First-principles data

We ran PBEsol on orthorhombic CaAuIn in Pnma, No. 62 and found that its volume is 23 Å³/atom. In experiments on CaAuIn (Pnma), the volume is 23.72 Å³/atom (diffraction).
We ran PET-MAD-S 1.6+D3(BJ) (machine-learned potential) on Hf2ZrSn2Se10 in P-3m1 (-2% biaxial strain in the (0001) plane) and found that its volume is 25 Å³/atom.
When cubic KSnTa2O6 in Fm-3m, No. 225 is calculated with r2SCAN, the volume is 13 Å³/atom.
We ran MACE-MPA-0 (machine-learned potential) on rhombohedral IrRh2CoAl4 in R-3m, No. 166 and found that its volume is 13 Å³/atom.